Simulation summary

## rhombohedral SrMnS$_2$O$_8$ (#148)
r²SCAN+U results
remark: without LO-TO splitting
highest-frequency Γ mode without LO–TO splitting: 1173 cm^-1

## α-pentalithium gallate
DFT (r2SCAN) results
remark: without LO-TO splitting
highest-frequency Γ mode without LO–TO splitting: 746 cm^-1

## K2NiVS4 (Fddd)
r²SCAN+rVV10 results
remark: without LO-TO splitting
highest-frequency Γ mode without LO–TO splitting: 473 cm^-1

## rhombohedral Bi$_2$Ge$_3$Se$_6$ (#160)
r²SCAN+rVV10 results
remark: without LO-TO splitting
highest-frequency Γ mode without LO–TO splitting: 227 cm^-1

## monoclinic AgAuCl$_4$ (silver tetrachloroaurate) (#15)
r²SCAN+rVV10 results
remark: without LO-TO splitting
highest-frequency Γ mode without LO–TO splitting: 349 cm^-1

## rhombohedral YKO$_2$ (#166)
DFT (r2SCAN) results
remark: without LO-TO splitting
highest-frequency Γ mode without LO–TO splitting: 480 cm^-1

## monoclinic Ba$_2$AgP$_2$O$_8$ (#12)
DFT (r2SCAN) results
remark: without LO-TO splitting
highest-frequency Γ mode without LO–TO splitting: 1103 cm^-1

## hexagonal MnNa$_6$Te$_4$ (#186)
r²SCAN+rVV10 results
remark: without LO-TO splitting
highest-frequency Γ mode without LO–TO splitting: 212 cm^-1

## rhombohedral CsAuF$_6$ (cesium hexafluoroaurate(V)) (#148)
DFT (r2SCAN) results
remark: without LO-TO splitting
highest-frequency Γ mode without LO–TO splitting: 623 cm^-1
experiment: highest zone-centre phonon = 640 cm⁻¹ (powder, infrared absorption)

## hexagonal BaMnCO$_3$F$_2$ (#176)
r²SCAN+U results
remark: without LO-TO splitting
highest-frequency Γ mode without LO–TO splitting: 1465 cm^-1

## orthorhombic Pt$_2$K$_3$O$_4$ (#63)
DFT (r2SCAN) results
remark: without LO-TO splitting
highest-frequency Γ mode without LO–TO splitting: 601 cm^-1

## monoclinic ordered Rb$_{0.5}$Na$_{0.5}$FeBr$_4$ (#12)
r²SCAN+U+rVV10 results
remark: has imaginary modes; without LO-TO splitting
highest-frequency Γ mode without LO–TO splitting: 312 cm^-1

## metanatrolite (Al$_2$Na$_2$Si$_3$O$_{10}$) (#5)
DFT (r2SCAN) results
remark: without LO-TO splitting
highest-frequency Γ mode without LO–TO splitting: 1104 cm^-1

## Ti2RuPdSb2 (I-42d)
DFT (r2SCAN) results
remark: without LO-TO splitting
highest-frequency Γ mode without LO–TO splitting: 263 cm^-1

## orthorhombic TaF$_5$ (tantalum(V) fluoride) (#62)
r²SCAN+rVV10 results
remark: without LO-TO splitting
highest-frequency Γ mode without LO–TO splitting: 760 cm^-1

## orthorhombic NbCa$_2$N$_3$ (#64)
DFT (r2SCAN) results
remark: has imaginary modes; without LO-TO splitting
highest-frequency Γ mode without LO–TO splitting: 937 cm^-1

## alpha-BiSeO$_3$Cl
DFT (r2SCAN) results
remark: without LO-TO splitting
highest-frequency Γ mode without LO–TO splitting: 805 cm^-1

## cubic Ta$_3$TiN$_4$ (#221)
DFT (r2SCAN) results
remark: has imaginary modes; without LO-TO splitting
highest-frequency Γ mode without LO–TO splitting: 494 cm^-1

## rhombohedral Fe$_4$CoLa$_2$Sr$_3$O$_{15}$ (#166)
r²SCAN+U results
remark: has imaginary modes; without LO-TO splitting
highest-frequency Γ mode without LO–TO splitting: 629 cm^-1

## triclinic AsP$_2$O$_7$ (#1)
DFT (r2SCAN) results
remark: without LO-TO splitting
highest-frequency Γ mode without LO–TO splitting: 1305 cm^-1

## monoclinic Zn$_3$TeSe$_2$ (#9)
r²SCAN+rVV10 results
remark: without LO-TO splitting
highest-frequency Γ mode without LO–TO splitting: 222 cm^-1

## monoclinic SrMnTiP$_3$O$_{12}$ (#9)
r²SCAN+U results
remark: without LO-TO splitting
highest-frequency Γ mode without LO–TO splitting: 1194 cm^-1

## SrMgBiF (P4/nmm)
r²SCAN+rVV10 results
remark: without LO-TO splitting
highest-frequency Γ mode without LO–TO splitting: 286 cm^-1

## Sr5Au2O8 (I4/mmm)
DFT (r2SCAN) results
remark: without LO-TO splitting
highest-frequency Γ mode without LO–TO splitting: 596 cm^-1